Computed values

formula & space group & measured & theory & remark & result \\
\hline
Tl$_3$SbS$_3$ & R3m & hole mass 0.196 m_e (light holes, 10 K, from exciton line shapes in wavelength-modulated reflection) & r²SCAN+rVV10 & - & hole effective mass in the heaviest direction 0.75 mₑ; splitting between the top two valence bands at the VBM 0.47 eV; minimum interband spacing to the next-higher band over near-edge electron states 1.31 eV; smallest energy separation to the next band among states near the valence band maximum 0.14 eV; mean effective mass m* of the heavier charge carrier 0.71 mₑ \\
Ca$_2$InS$_2$Br$_3$ & C2/m & - & r2SCAN meta-GGA & or more & hole effective mass in the heaviest direction 50 mₑ \\
CaLu$_2$Te$_2$Br$_4$ & C2/m & - & r²SCAN+rVV10 & - & hole effective mass in the heaviest direction 21.51 mₑ; splitting between the top two valence bands at the VBM 0.57 eV; minimum interband spacing to the next-higher band over near-edge electron states 0.34 eV; smallest energy separation to the next band among states near the valence band maximum 0.36 eV; in-plane m*$_h$,min 0.24 mₑ; in-plane hole effective mass anisotropy (max/min) 9.9 \\
CaMnZnAs$_2$ & P3m1 & - & r2SCAN meta-GGA & - & hole effective mass in the heaviest direction 0.90 mₑ; splitting between the top two valence bands at the VBM 0.20 eV; minimum interband spacing to the next-higher band over near-edge electron states 0.16 eV; smallest energy separation to the next band among states near the valence band maximum 0.14 eV \\
Cd$_2$SiO$_4$ & I4/mmm & - & a calculation of effective masses (r²SCAN on HSE06's structure, without spin-orbit coupling) & or more & hole effective mass in the heaviest direction 50 mₑ \\
LuInGa$_2$O$_6$ & P31m & - & r2SCAN meta-GGA & - & hole effective mass in the heaviest direction 6.67 mₑ; splitting between the top two valence bands at the VBM 0.21 eV; minimum interband spacing to the next-higher band over near-edge electron states 1.59 eV; smallest energy separation to the next band among states near the valence band maximum 0.03 eV; absolute CBM offset between spin channels 0.00 eV; depth of the highest opposite-spin valence state below the valence band maximum 0.00 eV \\
MnAgAs & P4/nmm & - & r2SCAN meta-GGA & - & hole effective mass in the heaviest direction 1.27 mₑ; splitting between the top two valence bands at the VBM 0.00 eV; minimum interband spacing to the next-higher band over near-edge electron states 1.16 eV; smallest energy separation to the next band among states near the valence band maximum 0.00 eV \\
Cu$_2$ZnSiSe$_4$ & I$\bar{4}$ & - & r2SCAN meta-GGA & - & hole effective mass in the heaviest direction 0.95 mₑ; splitting between the top two valence bands at the VBM 0.08 eV; minimum interband spacing to the next-higher band over near-edge electron states 0.82 eV; smallest energy separation to the next band among states near the valence band maximum 0.01 eV; absolute CBM offset between spin channels 0.00 eV; depth of the highest opposite-spin valence state below the valence band maximum 0.00 eV \\
ZnBe$_2$I$_4$Br$_2$ & Ibam & - & r²SCAN+rVV10 & - & hole effective mass in the heaviest direction 34.48 mₑ; splitting between the top two valence bands at the VBM 0.14 eV; minimum interband spacing to the next-higher band over near-edge electron states 0.41 eV; smallest energy separation to the next band among states near the valence band maximum 0.00 eV; absolute CBM offset between spin channels 0.00 eV; depth of the highest opposite-spin valence state below the valence band maximum 0.00 eV \\
Na$_3$VSe$_4$ & I$\bar{4}$3m & - & r2SCAN meta-GGA & - & hole effective mass in the heaviest direction 0.747 mₑ; splitting between the top two valence bands at the VBM 0.00 eV; electron Fermi surface complexity factor 1.9 \\
NaSnP & P6$_3$mc & - & r2SCAN meta-GGA & - & hole effective mass in the heaviest direction 3.73 mₑ; splitting between the top two valence bands at the VBM 0.93 eV; complexity factor N$_v$*K* for holes 13.3 \\
LuSeBr & Pmmn & - & r²SCAN+D4 & or more & hole effective mass in the heaviest direction 50 mₑ \\
TlGaO$_2$ & R32 & - & r2SCAN meta-GGA & - & hole effective mass in the heaviest direction 1.92 mₑ; splitting between the top two valence bands at the VBM 0.86 eV; minimum interband spacing to the next-higher band over near-edge electron states 1.06 eV; smallest energy separation to the next band among states near the valence band maximum 0.63 eV; absolute CBM offset between spin channels 0.00 eV; depth of the highest opposite-spin valence state below the valence band maximum 0.00 eV \\
NbS$_2$BrCl & Cm & - & r²SCAN+D4 & - & hole effective mass in the heaviest direction 24.15 mₑ; hole DOS mass 4.64 mₑ; splitting between the top two valence bands at the VBM 0.15 eV; smallest energy separation to the next band among states near the valence band maximum 0.06 eV; mean in-plane effective mass of holes m$_h$* 0.93 mₑ \\
LiMg$_4$BiSb$_2$ & R$\bar{3}$m & - & r2SCAN meta-GGA & - & hole effective mass in the heaviest direction 1.25 mₑ; hole DOS mass 0.60 mₑ; splitting between the top two valence bands at the VBM 0.14 eV; smallest energy separation to the next band among states near the valence band maximum 0.06 eV; electron Fermi surface complexity factor 7.2 \\
Tl$_5$S$_2$I & I4/mcm & - & r²SCAN+rVV10 & - & hole effective mass in the heaviest direction 0.47 mₑ; splitting between the top two valence bands at the VBM 0.93 eV; minimum interband spacing to the next-higher band over near-edge electron states 0.08 eV; smallest energy separation to the next band among states near the valence band maximum 0.03 eV; mean effective mass m* of the heavier charge carrier 0.43 mₑ \\
Ruddlesden-Popper Ba$_2$PbO$_4$ & - & - & r²SCAN+rVV10 & - & hole effective mass in the heaviest direction 1.98 mₑ; splitting between the top two valence bands at the VBM 0.05 eV; minimum interband spacing to the next-higher band over near-edge electron states 2.79 eV; smallest energy separation to the next band among states near the valence band maximum 0.00 eV; mean effective mass m* of the heavier charge carrier 1.97 mₑ \\
Ba$_8$HfSn$_7$O$_{24}$ & Pm$\bar{3}$m & - & r2SCAN meta-GGA & - & hole effective mass in the heaviest direction 2.02 mₑ; splitting between the top two valence bands at the VBM 0.00 eV; minimum interband spacing to the next-higher band over near-edge electron states 2.73 eV; smallest energy separation to the next band among states near the valence band maximum 0.00 eV; absolute CBM offset between spin channels 0.00 eV; depth of the highest opposite-spin valence state below the valence band maximum 0.00 eV \\
Tl2CaO2 & R-3m & - & r2SCAN meta-GGA & - & hole effective mass in the heaviest direction 1.12 mₑ; hole DOS mass 4.19 mₑ; splitting between the top two valence bands at the VBM 1.12 eV; smallest energy separation to the next band among states near the valence band maximum 0.72 eV \\
Tl$_2$SnP$_2$S$_6$ & P$\bar{3}$ & - & r2SCAN meta-GGA & - & hole effective mass in the heaviest direction 1.46 mₑ; splitting between the top two valence bands at the VBM 0.01 eV; minimum interband spacing to the next-higher band over near-edge electron states 1.35 eV; smallest energy separation to the next band among states near the valence band maximum 0.00 eV; average in-plane electron effective mass (r2SCAN) 0.38 mₑ \\
aeschynite-type CaTa$_2$O$_6$ & - & - & r2SCAN meta-GGA & - & hole effective mass in the heaviest direction 12.38 mₑ; splitting between the top two valence bands at the VBM 0.14 eV; minimum interband spacing to the next-higher band over near-edge electron states 0.07 eV; smallest energy separation to the next band among states near the valence band maximum 0.00 eV; absolute CBM offset between spin channels 0.00 eV; depth of the highest opposite-spin valence state below the valence band maximum 0.00 eV \\
YI$_3$ & R$\bar{3}$ & - & a calculation of effective masses (r²SCAN on HSE06+D3's structure, without spin-orbit coupling) & - & hole effective mass in the heaviest direction 1.99 mₑ; splitting between the top two valence bands at the VBM 0.15 eV; minimum interband spacing to the next-higher band over near-edge electron states 0.03 eV; smallest energy separation to the next band among states near the valence band maximum 0.06 eV; average effective mass of the heavier carrier (r2SCAN) 1.33 mₑ \\
Se$_2$S & C2 & - & r2SCAN meta-GGA & - & hole effective mass in the heaviest direction 0.68 mₑ; splitting between the top two valence bands at the VBM 1.31 eV; minimum interband spacing to the next-higher band over near-edge electron states 1.50 eV; smallest energy separation to the next band among states near the valence band maximum 0.16 eV \\
LiSr$_2$SbO & P4/mmm & - & r2SCAN meta-GGA & - & hole effective mass in the heaviest direction 0.63 mₑ; splitting between the top two valence bands at the VBM 0.83 eV; minimum interband spacing to the next-higher band over near-edge electron states 1.41 eV; smallest energy separation to the next band among states near the valence band maximum 0.75 eV; absolute CBM offset between spin channels 0.00 eV; depth of the highest opposite-spin valence state below the valence band maximum 0.00 eV \\